Calculated properties

crystal	space group	system	method	remark	result	measured
YRu2Ge2 (yttrium ruthenium germanide)	I4/mmm, #139	-	PBEsol	-	average volume per atom 17.3 Å³/atom	volume = 17.56 Å³/atom (diffraction)
scheelite-type ScVO4	-	Ni_V defect, 1 in 4	r²SCAN	-	unit-cell edge length a 4.861 Å; unit-cell parameter c 10.60 Å; average distance from the dopant site to its 4 nearest neighbors 1.764 Å; volume change per atom 0.175 %	-
SrPbHf2O6	Amm2	N substituting for O (site 4 of 4), 1 in 18	PBEsol	-	substitutional energy 5.18 eV	-
MgTiNi2Sb2 (magnesium titanium nickel antimonide)	I-42d, #122	Te_Sb defect, 12.5% Te	PBEsol	-	computed largest energy gap near the Fermi level 0.375 eV; computed E_LUMO − E_HOMO 0.000 eV	undoped MgTiNi2Sb2 (alloy, F-43m): band gap = 0.22 eV (thermal activation of electrical conductivity)
Fe5Al6 intermetallic	C2/m, #12	Co_Fe defect (8-fold site), 1 in 15	PBEsol	-	unit-cell edge length a 7.056 Å; b lattice parameter 11.85 Å; unit-cell parameter c 3.980 Å; average distance from the dopant site to its 8 nearest neighbors 2.425 Å; volume change per atom -0.309 %	-
TiMoAuAl	Pmmm	-	r²SCAN	-	unit-cell edge length a 3.423 Å; b lattice parameter 4.108 Å; unit-cell parameter c 4.429 Å	-
Sc4AgCu intermetallic	P4/mmm, #123	-	vdW-DF-cx	-	density of states within about 0.2 eV of the Fermi energy 1.741 states/eV per atom; largest local magnetic moment (spin contribution) 0.000 μ_B	-
MoWCoNi2Si4	Cm, #8	-	HSE06	-	formation energy 0.00 eV/atom	-
orthorhombic InS	Pnnm	-	r²SCAN	-	average volume per atom 24.9 Å³/atom	volume = 23.29 Å³/atom (diffraction)
InP (indium phosphide)	-	(110) surface, 6.2 Å film	r²SCAN	-	E_vac − E_VBM 5.42 eV	ionisation energy = 5.77 eV (single crystal, (110) face, 1x1 surface)
corundum-type In2O3	-	Au_In defect, 25% Au	r2SCAN+SOC	-	total spin magnetic moment of the cell 1.946 μ_B; largest local magnetic moment (spin contribution) 0.869 μ_B; highest atom-resolved orbital moment m_L in absolute value 0.295 μ_B	-
Pb3S2Se	P4/mmm	neutral Se vacancy, 24-atom cell, from the pure elements	PBEsol	-	formation energy 1.88 eV	-
Y2NiSi3	P6/mmm	-	r²SCAN	-	unit-cell edge length a 7.912 Å; unit-cell parameter c 4.083 Å	-
Sc3Pd2Zn3 intermetallic	P-62m, #189	(10-10) surface, 17.9 Å film	HISS+SOC	doubtful: it includes the strain energy of another functional's geometry	E_surf 1.66 J m⁻²	-
TaMo2CrN2	P4mm	Pb substituting for Ta, 1 in 4	PBEsol	-	density of states within about 0.4 eV of the Fermi energy 0.520 states/eV per atom; electron spin polarization in an energy window around E_F 12.04 %; total spin magnetic moment of the cell 7.344 μ_B; largest local magnetic moment (spin contribution) 1.888 μ_B	-
Ta2VO6	P42/mnm	-	PBEsol	not the ground state	largest local magnetic moment (spin contribution) 1.917 μ_B	-